Crystal; Space group; System; Functional; Remark; Result; lab value
cubic tin(II) telluride; -; Te-site S (S_Te), 6.25% S substitution; hybrid DFT (HSE06); doubtful: the cells may differ in a second way, such as a distortion that only some of them made, so their differences needn't come from the stated change; calculated occupied-unoccupied gap 0.255 eV; -
TiWN2; P3m1; neutral Ti vacancy (site 2 of 2), 32-atom cell; rev-vdW-DF2; -; mean density of states in a window of roughly ±0.4 eV centred on E_F 0.494 states/eV per atom; -
orthorhombic Sn4Ru (010) surface; No. 68; 11.8 Å thin film; DFT (r2SCAN); -; "mean distance to the closest neighbouring atom 2.710 angstrom; distance between the top and bottom atomic planes of the slab 8.558 angstrom; minimum atomic pair distance r_min 2.682 angstrom"; -
tetragonal TiZrSr2O6 (100) surface; No. 87; 5.6 Å thin film; DFT-PBEsol; -; ionisation energy 5.4 eV; -
tetragonal ordered Hf0.6Zr0.4C (110) surface; No. 139; 4.6 Å thin film; DFT (r2SCAN); -; E_vac − E_F 3.0 eV; -
silver tetrachloroaurate; -; 2D form; r²SCAN+D3(BJ)-ATM; -; E_vac − E_CBM 5.8 eV; -
orthorhombic Rh3Ir; No. 47; -; WC; -; "mean density of states in a window of roughly ±0.2 eV centred on E_F 1.217 states/eV per atom; average Fermi velocity 4.367 10⁵ m/s"; -
Cu2HgSnS4; I-42m; V substituting for Sn, 1 in 4; DFT (r2SCAN); -; "a 5.567 angstrom; c 10.80 angstrom; mean dopant-site bond length (CN = 4) 2.255 angstrom; relative change in volume per atom -1.946 %"; -
RbAuSeS2; C2/c; (010) surface, 12.4 Å film; r²SCAN+D4; -; ionisation energy 4.6 eV; -
orthorhombic Au2TlKI4; No. 23; -; DFT-PBEsol; -; mean atomic volume 37 Å3/atom; -
tetragonal Zn2SrP2 (101) surface; No. 139; 11.2 Å thin film; HISS; -; calculated energy band gap 2.0 eV; bulk Zn2SrP2 (P-3m1): band gap 1.7 eV (powder, diffuse reflectance)
tetragonal Ni4Co2FeMn; No. 123; -; DFT (r2SCAN); -; "mean density of states in a window of roughly ±0.4 eV centred on E_F 0.638 states/eV per atom; near-E_F spin polarization -54.28 %; maximum local spin moment 3.561 Bohr magnetons"; -
L12 Cu3Pd; No. 221; Pd-site Mo (Mo_Pd), site fraction 1/8; hybrid DFT (HSE06); -; mean density of states in a window of roughly ±0.4 eV centred on E_F 0.333 states/eV per atom; -
rhombohedral InNaSe2 (11-20) surface; No. 166; 9.9 Å thin film; PBEsol+D3; -; calculated energy band gap 1.0 eV; -
tetragonal Ga5Co4Mn (110) surface; No. 123; 4.0 Å thin film; DFT (LDA); -; "mean density of states in a window of roughly ±0.2 eV centred on E_F 1.464 states/eV per atom; near-E_F spin polarization -65.27 %; maximum local spin moment 3.570 Bohr magnetons"; -
Mn2FeCo; -; (11-20) film, about 7 Å thick, with Cr for the outermost Mn; DFT-PBEsol; doubtful; E_vac − E_F 4.2 eV; -